Computed values

Formula	Symmetry	experiment	Method	Result
tetragonal Nb₂VRh₉	P4/mmm	-	r2SCAN meta-GGA	colour CIELAB (L*) 86; colour CIELAB (a*) -1; colour CIELAB (b*) -1; colour CIELAB (C*) 2
rhombohedral Tl₂InAlF₆	R3̄	-	r2SCAN shifted to the HSE06 gap	refractive index at long wavelengths 1.88; electronic permittivity 3.55; refractive index at 589 nm 1.95; birefringence at long wavelengths 0.117; birefringence at 589 nm 0.155; Abbe number 17
Ce3BeCrS7	P63	-	r2SCAN meta-GGA	mean Bader charge (Ce) 1.91 e; mean Bader charge (Be) 1.68 e; mean Bader charge (Cr) 1.36 e; mean Bader charge (S) -1.25 e
monoclinic Ca₂UHfN₄	P2/m	-	r2SCAN meta-GGA	net magnetic moment 0.21 μB per atom
rhombohedral KTl₂NdI₆	R3	-	r2SCAN+rVV10	nearest neighbours (Nd–I) 3.11 Å; nearest neighbours (K–I) 3.39 Å; nearest neighbours (Tl–I) 3.44 Å
Sr3Si2	P4/mbm	-	r2SCAN meta-GGA	formation energy -0.41 eV per atom
monoclinic CsEuP₄O₁₂	P2₁/c	volume 13.85 Å³/atom (293 K, diffraction)	r2SCAN meta-GGA	volume 14.0 Å³ per atom
hexagonal CaMgZn	P6̄2m	-	r2SCAN meta-GGA	width of hyperbolic range 0.00 eV; mean interband ε2 from 800 to 2500 nm 26